According to PBEsol, FeB (iron monoboride) in Pnma, orthorhombic (under uniaxial strain of -2.4% in the [010] direction) has a magnetic moment of 0.57 μB/atom. Experiment gives unstrained FeB (Pnma) a saturation moment per atom of 0.56 μB (extrapolated to 0 K). At the PBE level, Ba1 Cu5 Ge4 Ni4 in I4/mcm, tetragonal shows a magnetic moment of 0.00 μB/atom. At the PBE level, B2 NiMn in Pm-3m shows a magnetic moment of 2.21 μB/atom. At the LAK level, Nb3VO8 in Cmmm shows a magnetic moment of 0.33 μB/atom. According to r²SCAN, Mn2 O8 S1 Se1 in Amm2, orthorhombic (FM state) has a magnetic moment of 0.83 μB/atom. According to PBE, Co2 Li1 O4 in P2/m, monoclinic has a magnetic moment of 0.14 μB/atom. According to HSEsol, Nb1 Se4 V1 in P21/c, monoclinic (AFM stacking of FM (001) layers) has a magnetic moment of 0.01 μB/atom. At the PBEsol level, an ultrathin sheet of Cl2 I2 Mn1 Pb1 (in-plane strain: +1.2%, biaxial) shows a magnetic moment of 0.83 μB/atom. At the PBE level, Fe3Pd in P-6m2 shows a magnetic moment of 2.11 μB/atom. At the AM05 level, Mn3CuF8 in P2/m shows a magnetic moment of 0.33 μB/atom. According to HSEsol, HfTi2VO8 in Pm (+2.4% uniaxial strain along [100]) has a magnetic moment of 0.08 μB/atom. At the PBE+D3(BJ) level, Nb1 Se8 Sn2 V1 in P2/m, monoclinic shows a magnetic moment of 0.14 μB/atom. At the BLYP level, Cd1 Ni2 O4 in I41/a, tetragonal shows a magnetic moment of 0.28 μB/atom. At the r²SCAN level, NaLiMnO3 in Fdd2 shows a magnetic moment of 0.50 μB/atom. According to PBEsol, FeCoPtNi in Pm (-2.25% uniaxial strain along [100]) has a magnetic moment of 1.32 μB/atom. Measurements on unstrained Fe0.25Co0.25Ni0.25Pt0.25 (alloy, Fm-3m) find a saturation moment per atom of 1.464 μB (magnetization isotherm at 50 K). According to optB86b-vdW, Fe3 Sn1 in P63/mmc, hexagonal has a magnetic moment of 1.63 μB/atom. When it is measured, the net moment is 1.7 μB/atom (at 2 K, by SQUID magnetometry, on a single crystal). At the PBE+U level, Gd6Rh4Te15 in C2/m shows a magnetic moment of 1.71 μB/atom. At the PBE+U level, Eu2 Ga9 Ru5 in I4/mmm, tetragonal shows a magnetic moment of 0.00 μB/atom. At the r²SCAN level, Fe1 N2 V1 in P-4m2, tetragonal (under uniaxial strain of -3% in the [100] direction) shows a magnetic moment of 0.75 μB/atom. According to PBEsol+U, rhombohedral iron trifluoride in R-3c, rhombohedral has a magnetic moment of 0.00 μB/atom. At the PBE level, BaTi2HfO6 in P4/mmm shows a magnetic moment of 0.01 μB/atom. At the WC level, Al1 Co2 V1 in Fm-3m, cubic shows a magnetic moment of 0.49 μB/atom. As measured, it has a saturation moment per atom of 0.412 μB (L2_1/B2, partial B2 disorder). At the PBE level, B3 Ru3 Ta2 V1 in Pmma, orthorhombic shows a magnetic moment of 0.01 μB/atom. According to revTPSS, Ca1 Mn1 O2 S1 in P4/mmm, tetragonal (under 2 GPa pressure) has a magnetic moment of 0.00 μB/atom.